Computed values

inverse spinel magnesium thioindate [Imma] by LDA → bulk elastic modulus 77 GPa
geikielite (MgTiO3) [R-3] by r²SCAN+D4 → bulk elastic modulus 181 GPa; vs experiment: bulk modulus = 161 GPa (single crystal, high-pressure single-crystal X-ray diffraction)